First-principles data

C18H18Cl2N2O2 [P-1] (-3% biaxial strain in the (010) plane) was studied in r2SCAN+D3(BJ), where its longest distance from Cl to its first shell of neighbours equals 1.741 Å and its strain normal to the (010) plane equals 2.731 %.

Na$_{2}$SnBrI$_{3}$ [I4mm] was studied in PBEsol, where its electron effective mass equals 0.14 m_e.

La$_{2}$ScTe [R$\bar{3}$m] was studied in SevenNet-l3i5 (machine-learned potential), where its shear modulus (Hill average) equals 13.31 GPa, its Young's modulus (Hill average) equals 35.48 GPa, its elastic constant C11 equals 46.27 GPa, its elastic constant C12 equals 20.16 GPa, its elastic constant C13 equals 33.28 GPa and its elastic constant C33 equals 70.90 GPa.

Within vdW-DF-cx, NaCl-type gallium telluride (ε_[001] = +0.75%, uniaxial) is found to have a volume of 25.8 Å³/atom. When unstrained GaTe (C2/m) is measured, the volume is 29.94 Å³/atom (diffraction).

Within PBEsol, LuCuO$_{2}$ [R$\bar{3}$m] is found to have a lowest optical phonon at the zone centre (negative if imaginary) of 109.9 cm⁻¹.

Be$_{2}$Si$_{2}$P$_{3}$Bi [C2] was studied in PBEsol, where its theoretical band gap equals 0.29 eV.

Within TASK, Al7P6Sb [Cm] (at 1 GPa) is found to have a hole mass (harmonic mean over directions) of 0.363 m_e.

Ru$_{3}$Ag$_{2}$Mn$_{7}$ [P3m1] was studied in r2SCAN (remark: doubtful), where its magnetic moment equals 1.91 μB/atom.

Within PET-OMat-S (machine-learned potential), CsRbHg$_{2}$SbP [P$\bar{3}$m1] is found to have a formation energy of -0.28 eV/atom.

Within PET-OMat-S (machine-learned potential), Mo3PtB4 [Pmmm] (+1.5% uniaxial strain along [100]) is found to have a volume of 10.5 Å³/atom.

Hf$_{6}$CoSe$_{2}$ [P$\bar{6}$2m] (ε_[1$\bar{1}$00] = +0.8%, uniaxial) was studied in OFR2, where its density of states within about 0.2 eV of the Fermi level equals 0.520 states/eV per atom.

Ag2Au [P-3m1] was studied in RPA@PBEsol (remark: doubtful: it includes the strain energy of another functional's geometry), where its formation energy equals -0.02 eV/atom.

MgGeO$_{3}$ (magnesium metagermanate) [P2$_{1}$/m] (ε_[010] = +1.5%, uniaxial) was studied in MACE-MPA-0+D3(BJ) (machine-learned potential), where its energy relative to the unstrained cell equals 2.147 meV/atom and its uniaxial stress, positive in tension equals 3.707 GPa.

Within r2SCAN+rVV10, beta-dimolybdenum nitride is found to have a formation energy of -0.37 eV/atom. Experimentally, it has a formation enthalpy of -81.9 kJ/mol (at 298 K, by combustion calorimetry).

C$_{22}$H$_{12}$N$_{2}$O$_{2}$S [P$\bar{1}$] (at a pressure of 0.5 GPa) was studied in PBEsol+D3(BJ) (remark: doubtful), where its hole mass (harmonic mean over directions) equals 6.059 m_e.

CdBi2O4 [C2/m] was studied in r2SCAN, where its formation energy equals -1.16 eV/atom.